| formula | space group | case | theory | volume per atom [Å3/atom] | experimental value |
|---|---|---|---|---|---|
| Hf2AuAg3 | P4mm | - | PET-OMat-S (machine-learned potential) | 19 | - |
| hexagonal SnTi2 | P6_3/mmc | +1.5% isotropic strain within the (0001) plane | DFT-HSE06 | 18 | unstrained SnTi2 (P63/mmc): volume = 17.81 Å³/atom (diffraction) |
| hexagonal GaPtZr | P6_3/mmc | ε_[11-20] = +1.5%, uniaxial | DFT (LDA) | 16 | - |
| rhombohedral C3Ga4 | R-3m | - | MACE-MPA-0 (machine-learned potential) | 12 | - |
| trigonal As2BaCa2 | P-3m1 | - | DFT-r2SCAN | 33 | - |
| MoZn3 | Pm-3m | - | DFT-HSE06 | 14 | - |
| rhombohedral BiNaTe2Zr2 | R-3m | pressurized to 1.5 GPa | DFT-HSE06 | 27 | - |
| orthorhombic Hg4MgSe4Te | Imm2 | - | DFT-PBEsol | 30 | - |
| monoclinic CaP3 (calcium triphosphide) | C2/m | - | AM05 | 20 | - |
| BeZnSe2 | P-4m2 | - | CHGNet 0.3.0 (machine-learned potential) | 20 | - |
| orthorhombic BaCa2Zn2 | Cmmm | - | DFT-HSE06 | 35 | - |
| monoclinic AlGa2Sb3 | Cm | - | SOGGA | 29 | - |
| GaSe2 | P1 | - | DFT-PBEsol | 24 | - |
| orthorhombic CaCo2PSi | Fmm2 | - | rev-vdW-DF2 | 14 | - |
| rhombohedral MgO4Zn3 | R-3m | pressurized to 4 GPa | PET-OMat-S (machine-learned potential) | 10 | - |
| AgZn4 | C2/m | - | DFT-PBEsol | 15 | - |